orthorhombic NiFe₇ (Pmmm, orthorhombic) by optPBE-vdW => average DOS within approximately ±0.2 eV of the Fermi level 1.050 states/eV per atom, spin polarisation of the electronic states near the Fermi level -26.31 %, maximum local spin moment 2.634 Bohr magnetons
orthorhombic Bi₂Ru (Pnnm, orthorhombic) by LDA (VWN) => average DOS within approximately ±0.2 eV of the Fermi level 0.284 states/eV per atom
tetragonal AlInTi₂ (P4/mmm, tetragonal) by DFT (PBEsol) => average DOS within approximately ±0.2 eV of the Fermi level 0.844 states/eV per atom, mean carrier speed at the Fermi energy 3.068 10⁵ m/s, shear modulus (VRH average) 66.17 GPa, E_Hill 166.3 GPa, single-crystal elastic constant C11 213.4 GPa, single-crystal elastic constant C12 57.93 GPa
cubic Ir₆TiZr (Fm3̄m, cubic), ε_[001] = -1.6%, uniaxial by DFT (PBEsol) => average DOS within approximately ±0.2 eV of the Fermi level 0.712 states/eV per atom, energy difference ΔE with respect to the unstrained lattice 3.327 meV/atom, axial stress under uniaxial loading (tensile positive) -4.709 GPa
BiSbP2Te6 (Cm), -4.5% biaxial strain in the (100) plane, other dimensions held by rev-vdW-DF2 => average DOS within approximately ±0.2 eV of the Fermi level 0.106 states/eV per atom, energy difference ΔE with respect to the unstrained lattice 37.85 meV/atom, mean in-plane stress σ_∥ (positive = tensile) -4.885 GPa
tetragonal SnCo₂Ti (P4/mmm, tetragonal), biaxially strained by -0.5% in the (001) plane by DFT (PBEsol) => average DOS within approximately ±0.2 eV of the Fermi level 0.784 states/eV per atom, mean carrier speed at the Fermi energy 1.951 10⁵ m/s, spin polarisation of the electronic states near the Fermi level -29.19 %, maximum local spin moment 0.731 Bohr magnetons, energy difference ΔE with respect to the unstrained lattice 0.617 meV/atom, mean in-plane stress σ_∥ (positive = tensile) -1.505 GPa; vs measured: unstrained SnCo2Ti (Fm-3m): ordered moment = 1.03 μB (for Co, Moment per Co)
VMoCo8 (P4/m) by BLYP (remark: doubtful) => average DOS within approximately ±0.2 eV of the Fermi level 1.429 states/eV per atom, spin polarisation of the electronic states near the Fermi level -34.22 %, maximum local spin moment 1.221 Bohr magnetons
A15 AuV₃ by DFT (PBEsol) => average DOS within approximately ±0.2 eV of the Fermi level 1.761 states/eV per atom
monoclinic AlIn₃N₃Sb (Pm, monoclinic) by optB88-vdW => average DOS within approximately ±0.2 eV of the Fermi level 0.189 states/eV per atom
tetragonal Mo₅Ti₄Nb (P4/mmm, tetragonal) by DFT (r2SCAN) => average DOS within approximately ±0.2 eV of the Fermi level 1.429 states/eV per atom
monoclinic Au₂TiHf (C2/m, monoclinic), ε_[100] = +2.4%, uniaxial by HISS => average DOS within approximately ±0.2 eV of the Fermi level 0.283 states/eV per atom, spin polarisation of the electronic states near the Fermi level -5.32 %, maximum local spin moment 1.380 Bohr magnetons
SrAuAs (P-6m2) by hybrid DFT (HSE06) => average DOS within approximately ±0.2 eV of the Fermi level 0.145 states/eV per atom
hexagonal AlCrMo₄N₂ (P6̄m2, hexagonal) by r²SCAN-L => average DOS within approximately ±0.2 eV of the Fermi level 0.961 states/eV per atom
Ti3NbAl2 (P4/mmm) by revTPSS => average DOS within approximately ±0.2 eV of the Fermi level 0.836 states/eV per atom
orthorhombic Pb₄Ge₃Sn (Cmm2, orthorhombic) by LAK => average DOS within approximately ±0.2 eV of the Fermi level 0.210 states/eV per atom
orthorhombic HgCd₂SeTe₂ (Imm2, orthorhombic) by DFT (r2SCAN) => average DOS within approximately ±0.2 eV of the Fermi level 0.413 states/eV per atom
tetragonal Pd₄La₂P₃ (I4̄m2, tetragonal) by hybrid DFT (HSE06) => average DOS within approximately ±0.2 eV of the Fermi level 0.177 states/eV per atom, shear modulus (VRH average) 53.86 GPa, E_Hill 141.9 GPa, single-crystal elastic constant C11 216.1 GPa, single-crystal elastic constant C12 80.91 GPa, single-crystal elastic constant C13 85.30 GPa
orthorhombic InAu₄Sb₃ (Cmmm, orthorhombic) by DFT-LDA => average DOS within approximately ±0.2 eV of the Fermi level 0.460 states/eV per atom
monoclinic Co₂Ti₃ZrSi₂ (Pm, monoclinic) by DFT-LDA => average DOS within approximately ±0.2 eV of the Fermi level 1.019 states/eV per atom
Fe3Sn (P63/mmc) by WC => average DOS within approximately ±0.2 eV of the Fermi level 0.656 states/eV per atom, spin polarisation of the electronic states near the Fermi level -8.60 %, maximum local spin moment 2.184 Bohr magnetons, magneto-crystalline anisotropy energy per atom (positive values indicate an easy axis) -0.075 meV/atom, magnetocrystalline anisotropy energy density (positive for an easy axis) -0.905 MJ/m³, μ_orb of the most magnetic element 0.072 Bohr magnetons; vs measured: ordered moment = 2.2 μB (for Fe, saturation magnetisation), magnetic anisotropy constant = 1.8 MJ/m³ (magnitude only; easy-plane anisotropy, oriented powder, from anisotropy field)
monoclinic Al₅Rh₂Ti (Cm, monoclinic), ε_[001] = -1.6%, uniaxial by r²SCAN+D3(BJ) => average DOS within approximately ±0.2 eV of the Fermi level 0.466 states/eV per atom, energy difference ΔE with respect to the unstrained lattice 2.033 meV/atom, axial stress under uniaxial loading (tensile positive) -2.851 GPa
Sr2Pt4Si3 (I-4m2), -3% biaxial strain in the (100) plane, other dimensions held by DFT-LDA => average DOS within approximately ±0.2 eV of the Fermi level 0.586 states/eV per atom
rhombohedral ZnRu₄Hf₃ (R3̄m, rhombohedral) by optB88-vdW => average DOS within approximately ±0.2 eV of the Fermi level 0.472 states/eV per atom
monoclinic Ag₃Au₂ (P2/m, monoclinic) by MS-PBEl (remark: doubtful: the k-mesh, or the interpolation on it, may be too coarse) => average DOS within approximately ±0.2 eV of the Fermi level 0.247 states/eV per atom